Computed values

MoRu7 (Fmm2, No. 42) by TM → theoretical band gap 0.00 eV
BaBiSbO6 (P312) by DD-RSH-CAM → theoretical band gap 4.62 eV
SrCu2O2 (I41/amd, No. 141) by DFT-r2SCAN → theoretical band gap 2.12 eV; vs experiment: optical gap = 3.34 eV (at an unstated temperature, by spectroscopic ellipsometry, on a polycrystal)
In3GaAl2N6 (P3m1), +2.4% biaxial strain in the (0001) plane, other dimensions held by DFT-PBEsol → theoretical band gap 0.45 eV
LiCu3O2 (P2, No. 3) by PBEsol+D3 → theoretical band gap 1.09 eV
ordered Ge0.25Si0.75 (Pmmn, No. 59) by DFT-HSE06 → theoretical band gap 1.09 eV
Ca4PAsI2 (P2/m, No. 10) by DFT-HSE06 → theoretical band gap 2.30 eV
Mg3BN3 (P4/mmm, No. 123), biaxially strained by +0.8% in the (001) plane by MS0 → theoretical band gap 0.61 eV